| Formula | Space group | System | Functional | Remark | Result | measured |
|---|---|---|---|---|---|---|
| O2V(R) | - | (100) surface, 9.1 Å thin film | DFT-PBEsol | - | mean distance to the nearest neighbour 1.825 Å; distance between the film's outermost nuclei 8.753 Å; shortest distance between two atoms 1.743 Å | - |
| GaS | - | neutral vacancy on the S sublattice in a sheet, supercell of 36 atoms | HSE06@PBE | doubtful | electron affinity 4.58 eV | - |
| AlBCaO6Sn | R3 | - | DFT-PBE | - | electron effective mass 0.52 m_e | - |
| chalcopyrite CuInS2 | - | (110) surface, 7.9 Å thin film | DFT-PBE | - | calculated band gap 0.65 eV | bulk CuInS2 (I-42d): band gap = 1.5 eV (optical absorption and thermoreflectance) |
| Au | Fm-3m | (111) surface, 14.2 Å film | PBE+D4 | - | density of states within about 0.2 eV of the Fermi level 0.300 states/eV per atom | - |
| CdO3Zn2 | P3m1 | neutral vacancy on the O sublattice (next to 1 Cd and 3 Zn), supercell of 24 atoms | DFT-PBE | - | mean outward shift of the defect site's first shell of neighbours -0.101 Å; largest shift of a host atom 0.405 Å | - |
| Hf2Nb2S10Zr | Cm | - | PBE+D3(BJ) | - | formation energy -1.45 eV/atom | - |
| Al3BP4 | P-43m | - | hybrid DFT (HSE06) | - | calculated band gap 1.91 eV | - |
| hexagonal B2V | - | substitutional Mn on the vanadium site, 1 out of 8 | DFT (LDA) | - | density of states within about 0.4 eV of the Fermi level 0.459 states/eV per atom; spin polarisation near the Fermi level 7.22 %; net spin moment of the cell 1.487 μB; largest spin moment on one atom 1.471 μB | - |
| ReW3 | R-3m | (0001) surface, 3.6 Å thin film | DFT-PBEsol | - | work function 4.49 eV | - |
| L12 Ir3Nb | - | - | DFT-PBE | - | volume 15.1 Å³/atom | volume = 14.75 Å³/atom (diffraction) |
| GdInN2 | R-3m | (11-20) surface, 5.2 Å film | DFT-PBE | - | surface energy 1.74 J/m2 | - |
| HfGeO4 | Cmmm | - | MACE-MPA-0+D3(BJ) (machine-learned potential) | - | lowest optical phonon at the zone centre (negative if imaginary) 121.3 cm⁻¹ | - |
| In2GaSb3 | P3m1 | neutral Sb vacancy (next to 4 In), 24-atom cell, from the pure elements | DFT (LDA) | - | formation energy 2.21 eV | - |
| cubic AlSb | - | - | DFT-PBE | - | volume 30.3 Å³/atom | volume = 28.86 Å³/atom (diffraction) |
| CGeSi3Sn | Cm | - | RPBE | doubtful: it includes the strain energy of another functional's geometry | energy of mixing from Si3Ge2Sn and Si3C2Sn in the Cm structure 57.63 meV/atom | - |